formula & symmetry & system & theory & result & measured \\
\hline
trigonal AgCu3Al6 intermetallic & P3m1 & Zn incorporated on the Cu sublattice (site 1 of 3), 1/12 substitution & r2SCAN & unit-cell edge length a 4.173 angstrom; length of lattice vector c 10.24 angstrom; average of the 11 shortest interatomic distances from the doping site 2.692 angstrom; change in average atomic volume 0.864 % & - \\
monoclinic Ga2HgS2Se2 & C2 & - & r2SCAN & unit-cell edge length a 7.962 angstrom; b-axis lattice constant 10.53 angstrom; length of lattice vector c 5.654 angstrom; conventional unit-cell parameter β 133.7 degrees & - \\
trigonal neptunium trihydride (NpH3) & P-3m1 & Sr incorporated on the Np sublattice, 1/12 substitution & PBEsol & unit-cell edge length a 3.637 angstrom; length of lattice vector c 6.508 angstrom; average of the 11 shortest interatomic distances from the doping site 2.401 angstrom; change in average atomic volume 1.557 % & - \\
cubic Nb6FeSn intermetallic & Pm-3 & - & PBEsol & unit-cell edge length a 5.141 angstrom & - \\
monoclinic Sn3Ge4Se2Te5 & Cm & Bi incorporated on the Sn sublattice (site 2 of 3), 1/9 substitution & PBEsol & unit-cell edge length a 7.338 angstrom; b-axis lattice constant 4.185 angstrom; length of lattice vector c 24.71 angstrom; average of the 6 shortest interatomic distances from the doping site 3.151 angstrom; change in average atomic volume 0.576 % & - \\
rhombohedral iron zinc oxide (FeZnO3) & R-3 & In incorporated on the Zn sublattice, 1/8 substitution & r2SCAN & unit-cell edge length a 5.050 angstrom; length of lattice vector c 13.76 angstrom; average of the 3 shortest interatomic distances from the doping site 2.101 angstrom; change in average atomic volume 1.919 % & - \\
monoclinic Pt11Al5 intermetallic & P2/m & Ir incorporated on the Pt sublattice (site 1 of 7), 1/22 substitution & r2SCAN & unit-cell edge length a 5.464 angstrom; b-axis lattice constant 3.903 angstrom; length of lattice vector c 10.96 angstrom; average of the 12 shortest interatomic distances from the doping site 2.736 angstrom; change in average atomic volume -0.250 % & - \\
thortveitite (scandium disilicate) & - & - & HSE06 & unit-cell edge length a 6.494 angstrom; b-axis lattice constant 8.513 angstrom; length of lattice vector c 4.688 angstrom & a = 6.505, b = 8.501, c = 4.68 Å (295 K, powder X-ray diffraction, on the paper's own axes) \\
trigonal Fe4Ir7Ni intermetallic & P-3m1 & - & r2SCAN & unit-cell edge length a 2.694 angstrom; length of lattice vector c 25.60 angstrom & - \\
rhombohedral ordered Ba0.5Sr0.5Te & R-3m & - & r2SCAN & unit-cell edge length a 4.868 angstrom; length of lattice vector c 23.87 angstrom; mass per unit volume 4.883 g cm⁻³; average nearest-neighbor distance 3.415 angstrom; Sr–neighbour distance averaged over the 6 closest atoms 3.386 angstrom & - \\
triclinic AuCuSn2 intermetallic & P1 & Ge incorporated on the Sn sublattice (site 3 of 6), 1/12 substitution & PBEsol & unit-cell edge length a 4.169 angstrom; b-axis lattice constant 5.283 angstrom; length of lattice vector c 11.16 angstrom; average of the 6 shortest interatomic distances from the doping site 2.703 angstrom; change in average atomic volume -1.331 % & - \\
trigonal In2Hf4BN & P-3m1 & Al incorporated on the B sublattice, 1/4 substitution & r2SCAN & unit-cell edge length a 3.348 angstrom; length of lattice vector c 14.95 angstrom; average of the 6 shortest interatomic distances from the doping site 2.572 angstrom; change in average atomic volume 1.670 % & - \\